Within r2SCAN+SOC, a N-for-B substitution (N_{B}) in tetragonal W2B [I4/mcm, #140] (1 out of 8) is found to have a density of states within about 0.4 eV of the Fermi level of 0.484 states/eV per atom.

An Ag-for-vanadium substitution (Ag_{V}) in corundum-type V2O3 [R-3c, #167] (1 out of 16) was studied in r2SCAN meta-GGA, where its density of states within about 0.4 eV of the Fermi level equals 0.413 states/eV per atom, its spin polarisation near the Fermi level equals 99.53 %, its net spin moment of the cell equals 28 μB and its largest spin moment on one atom equals 1.699 μB.

Within r2SCAN meta-GGA, cubic ScTaFe4 [F-43m, #216] is found to have a density of states within about 0.4 eV of the Fermi level of 0.535 states/eV per atom, a spin polarisation near the Fermi level of 6.33 % and a largest spin moment on one atom of 2.445 μB. When ScTaFe4 (alloy, P63/mmc) is measured, the ordered moment is 0.38 μB (for Fe, 1.5 K, neutron powder diffraction).

Within DFT (PBEsol), a Ti-for-Sc substitution (Ti_{Sc}) in tetragonal Sc4MoAl3 [I4/mmm, #139] (5% Ti doping) (remark: doubtful: the average over energy may be far from the value at the Fermi level itself, and can even change the other way) is found to have a density of states within about 0.4 eV of the Fermi level of 0.594 states/eV per atom.

A neutral Sn antisite on the Ir site (Sn_{Ir}) in tetragonal Sr3Ir4Sn4 [I-42m, #121] (33-atom host supercell) was studied in r2SCAN+SOC, where its density of states within about 0.4 eV of the Fermi level equals 0.327 states/eV per atom.

An In-for-Al substitution (In_{Al}) (site 2 of 2) in rhombohedral Al4Zr2C5 [R-3m, #166] (8.33% In doping) was studied in DFT (PBEsol), where its density of states within about 0.4 eV of the Fermi level equals 0.172 states/eV per atom.

As substituting for Sn (site 1 of 4) in Sn2Si3 [Cm] (1 in 12) was studied in DFT (PBEsol), where its density of states within about 0.4 eV of the Fermi level equals 0.205 states/eV per atom.

Within r2SCAN+rVV10, orthorhombic Ti3W [Cmcm, #63] is found to have a density of states within about 0.4 eV of the Fermi level of 1.410 states/eV per atom.

Nb substituting for Ti in Ti2CAs [R-3m] (1 in 14) was studied in r2SCAN meta-GGA, where its density of states within about 0.4 eV of the Fermi level equals 0.528 states/eV per atom.

Mo3ScCo8 [P-1] (middle pair) was studied in HSE12s, where its density of states within about 0.4 eV of the Fermi level equals 0.515 states/eV per atom.

PdAu14In [Amm2] was studied in AM05, where its density of states within about 0.4 eV of the Fermi level equals 0.284 states/eV per atom.

V substituting for Mn in Mn2CoNi9 [P4/mmm] (1 in 8) was studied in r2SCAN+rVV10 (remark: doubtful), where its density of states within about 0.4 eV of the Fermi level equals 0.771 states/eV per atom, its spin polarisation near the Fermi level equals -50.22 %, its net spin moment of the cell equals 57.02 μB and its largest spin moment on one atom equals 3.693 μB.

Hf substituting for Pb in PbO2 [Pnma] (1 in 8) was studied in WC (remark: doubtful: the average over energy may be far from the value at the Fermi level itself, and can even change the other way), where its density of states within about 0.4 eV of the Fermi level equals 0.438 states/eV per atom.

skutterudite EuFe4P12 was studied in LDA+U, where its density of states within about 0.4 eV of the Fermi level equals 0.669 states/eV per atom, its spin polarisation near the Fermi level equals 10.30 % and its largest spin moment on one atom equals 6.539 μB.

Within LAK, an In-for-Pd substitution (In_{Pd}) (site 2 of 3) in orthorhombic La4PtPd3 [Pmm2, #25] (16.7% In doping) is found to have a density of states within about 0.4 eV of the Fermi level of 0.720 states/eV per atom.

Within HSE06 hybrid DFT, a Lu-for-Sc substitution (Lu_{Sc}) (next to 1 In, 12 Ni and 3 Sc) in trigonal Sc3Ni8In [P3m1, #156] (11.1% Lu doping) is found to have a density of states within about 0.4 eV of the Fermi level of 0.473 states/eV per atom.

Within r2SCAN+SOC, a neutral Y antisite on the Au site (Y_{Au}) (site 2 of 2) in tetragonal YPtAu2 [I-4m2, #119] (36-atom host supercell) is found to have a density of states within about 0.4 eV of the Fermi level of 0.350 states/eV per atom.

A Nb-for-Ta substitution (Nb_{Ta}) in tetragonal TaMo2CrN2 [P4mm, #99] (1 out of 4) was studied in MS0, where its density of states within about 0.4 eV of the Fermi level equals 0.337 states/eV per atom, its spin polarisation near the Fermi level equals 6.23 %, its net spin moment of the cell equals 6.788 μB and its largest spin moment on one atom equals 2.133 μB.

tetragonal PtCu2Al [P4/mmm, #123] was studied in r2SCAN meta-GGA, where its density of states within about 0.4 eV of the Fermi level equals 0.352 states/eV per atom.

MgScPt [Pnma] was studied in DFT (PBEsol), where its density of states within about 0.4 eV of the Fermi level equals 0.625 states/eV per atom.

Within rMS-RPBEl, tetragonal Pt10CdSbSi2 [I4/mmm, #139] is found to have a density of states within about 0.4 eV of the Fermi level of 0.316 states/eV per atom and an energy of mixing from Pt5CdSi and Pt5SbSi in the P4/mmm structure of -44.75 meV/atom.

Within DFT (PBEsol), a neutral Ru antisite on the Ni site (Ru_{Ni}) (12-fold site) in hexagonal La6RuNi4Al3Sn [P-6m2, #187] (30-atom host supercell) (remark: doubtful: the average over energy may be far from the value at the Fermi level itself, and can even change the other way) is found to have a density of states within about 0.4 eV of the Fermi level of 0.899 states/eV per atom.

trigonal RbCoO6I [P312, #149] was studied in SOGGA, where its density of states within about 0.4 eV of the Fermi level equals 0.418 states/eV per atom, its spin polarisation near the Fermi level equals -72.75 % and its largest spin moment on one atom equals 0.697 μB.

Within r2SCAN meta-GGA, orthorhombic Nb12Ta3Mo [Amm2, #38] is found to have a density of states within about 0.4 eV of the Fermi level of 1.292 states/eV per atom and an energy of mixing from Nb3Mo and Nb3Ta in the I4/mmm structure of -1.684 meV/atom.